First-principles data

According to r2SCAN+rVV10, Cd_{Sn} (next to 3 Au and 1 Sb) in orthorhombic Sn2Au2Sb (Cmc21) (1 in 12) (remark: doubtful: it includes the strain energy of another functional's geometry) has an energy of substitution of -0.2 eV.
According to r²SCAN, the (101) surface of NbIr (P4/mmm) (4.6 Å film) (remark: doubtful: the cells may differ in a second way, such as a distortion that only some of them made, so their differences needn't come from the stated change) has a work function φ of 4.3 eV.
At the GGA-PBEsol level, monoclinic TaHf2Mg3N6(100) surface (C2/m) (6.6 Å film) shows a calculated E_gap of 0.0 eV.
According to GGA-PBEsol, tetragonal CoRuLaB2 (I-4m2) has a DOS within ~0.2 eV of EF of 0.333 states/eV per atom, a polycrystalline shear modulus in the Voigt-Reuss-Hill approximation of 69.70 GPa, a modulus of elasticity (Hill average) of 178.0 GPa, a single-crystal elastic constant C11 of 285.6 GPa, a single-crystal elastic constant C12 of 103.9 GPa and a single-crystal elastic constant C13 of 70.30 GPa.
According to TASK, orthorhombic BiWSc2O8(010) surface (Cmmm) (3.4 Å film) has a DOS within ~0.2 eV of EF of 0.078 states/eV per atom.
At the r2SCAN+rVV10 level, cinnabar-type mercury(II) oxide shows a length of lattice vector a of 3.567 Å and a cell parameter along the c axis of 8.731 Å. In experiments on it, a = 3.577, c = 8.681 Å (diffraction).
According to AM05, a neutral In vacancy (site 2 of 2) in In3AlN4 (Amm2) (32-atom cell, from the pure elements) (remark: doubtful: it includes the strain energy of another functional's geometry) has a ΔEf of 6.1 eV.
At the HSE level, Si_{As} in monoclinic Ga4N3As (Pm) (1 in 4) (remark: doubtful: it includes the strain energy of another functional's geometry) shows an energy of substitution of 1.0 eV.
According to r²SCAN, tetragonal NiPd2VGe2(001) surface (P-4m2) (13.3 Å film) has a DOS within ~0.2 eV of EF of 0.522 states/eV per atom, a spin polarisation of the electronic states near the Fermi level of -30.66 % and a maximum atom-resolved spin moment of 1.821 μB.
According to SevenNet-0 (machine-learned potential), neutral H_{i} in orthorhombic Hf2CaSrO6 (Imm2) (30-atom cell, from the pure elements) has a ΔEf of 2.0 eV.
According to r²SCAN, Si substituting for P in In4PAs2Sb (P1) (1 in 4) has a length of lattice vector a of 4.346 Å, a lattice parameter b of 7.576 Å, a cell parameter along the c axis of 7.575 Å, a doped-site bond distance d_avg, averaged over the 4 nearest neighbours of 2.586 Å and a change in cell volume per atom of 0.151 %.
At the r2SCAN+rVV10 level, cubic Mn6GeSi (Pm-3) (remark: doubtful: the run may have ended in a false, metastable or unconverged electronic or spin state) shows a DOS within ~0.4 eV of EF of 0.965 states/eV per atom, a spin polarisation of the electronic states near the Fermi level of 44.76 % and a maximum atom-resolved spin moment of 1.826 μB.